PBEsol gives the calcium lithium indium sulfide CaLi2InS4 [No. 121] a mean atomic volume of 20.2 A^3/atom.
r2SCAN predicts that the zinc aluminum bismuth oxide Zn2AlBiO6 [No. 146] has a mean atomic volume of 10.8 A^3/atom.
PBEsol gives RbSc2F7 [Cmmm] a mean atomic volume of 14.2 A^3/atom.
vdW-DF3-opt1 gives the yttrium scandium indium nitride YScIn2N4 [No. 99] (+2% biaxial strain parallel to (001)) a mean atomic volume of 13.1 A^3/atom.
PBEsol gives intermetallic NbCu [No. 123] a mean atomic volume of 14.5 A^3/atom.
MACE-MPA-0 (machine-learned potential) gives the strontium bismuth gallium oxide SrBi2Ga2O7 [No. 155] a mean atomic volume of 18.0 A^3/atom.
r2SCAN gives the cobalt hafnium niobium silicide Co4HfNbSi4 [No. 65] (under uniaxial strain of +1.6% in the [100] direction) a mean atomic volume of 12.9 A^3/atom.
r2SCAN+D3(BJ) gives barium yttrium oxide [No. 227] a mean atomic volume of 17.5 A^3/atom.
PET-OMAD-S (machine-learned potential) predicts that Ga2NAs [No. 160] (pressure: 6 GPa) has a mean atomic volume of 15.7 A^3/atom.
OFR2 predicts that Sr2AlNbO6 [Fm-3m] has a mean atomic volume of 11.7 A^3/atom.
PET-OMat-S (machine-learned potential) gives In5N4P [R3m] (-2.25% uniaxial strain along [0001]) a mean atomic volume of 17.7 A^3/atom.
r2SCAN+D3(BJ) predicts that VSSe [No. 156] has a mean atomic volume of 18.8 A^3/atom.
r2SCAN+SOC predicts that V2GaC [R3m] has a mean atomic volume of 11.7 A^3/atom.
r2SCAN+rVV10 predicts that the ruthenium palladium oxide RuPdO2 [No. 166] has a mean atomic volume of 11.3 A^3/atom.
r2SCAN predicts that ordered PbSe0.2Te0.8 [No. 12] has a mean atomic volume of 33.7 A^3/atom.
PET-MAD-S 1.6 (machine-learned potential) predicts that Mo2AlC MAX phase [P63/mmc] has a mean atomic volume of 13.4 A^3/atom.
r2SCAN predicts that 15R-ZnS [R3m] has a mean atomic volume of 19.6 A^3/atom. Experiment gives ZnS (R3m) a volume of 19.85 Å³/atom (15-layer polytype, diffraction).
vdW-DF2 predicts that Mg2PbSiSb4 [No. 82] (+0.8% biaxial strain parallel to (001)) has a mean atomic volume of 36.8 A^3/atom.
SevenNet-l3i5 (machine-learned potential) gives intermetallic TaMoRu4Pt2 [No. 139] a mean atomic volume of 15.0 A^3/atom.
PET-OMat-S (machine-learned potential) predicts that B3As2Sb [No. 44] (+1.2% biaxial strain parallel to (010)) has a mean atomic volume of 15.7 A^3/atom.
AM05 gives Sr2H2O2ClBr [No. 156] a mean atomic volume of 19.2 A^3/atom.
HSE06 gives Sc4ZrZn [P4/mmm] a mean atomic volume of 22.9 A^3/atom.
MACE-MPA-0 (machine-learned potential) predicts that Zn3CdHg2Se4Te2 [No. 8] has a mean atomic volume of 29.1 A^3/atom.
revTPSS predicts that In4P3Bi [No. 215] has a mean atomic volume of 28.7 A^3/atom.
PET-OMAD-S+D3(BJ) (machine-learned potential) gives Tl2Ga3P3S3 [Pm] a mean atomic volume of 22.3 A^3/atom.
r2SCAN+rVV10 predicts that the tantalum aluminum boride Ta3AlB8 [No. 191] has a mean atomic volume of 9.0 A^3/atom.
r2SCAN0 gives the cesium chloride CsCl3 [No. 166] a mean atomic volume of 32.0 A^3/atom.
r2SCAN predicts that intermetallic AuZn2Al6 [No. 189] has a mean atomic volume of 16.3 A^3/atom.
HSE06 predicts that MgRhZn [Amm2] (+1% biaxial strain in the (100) plane) has a mean atomic volume of 14.9 A^3/atom.
SCAN predicts that PtSeO4 [No. 82] has a mean atomic volume of 13.4 A^3/atom.
PET-OMAD-S (machine-learned potential) gives the magnesium beryllium arsenide MgBe2As2 [No. 164] a mean atomic volume of 15.7 A^3/atom.
SCAN gives the sodium lanthanum gold antimonide NaLaAuSb [No. 216] a mean atomic volume of 26.4 A^3/atom.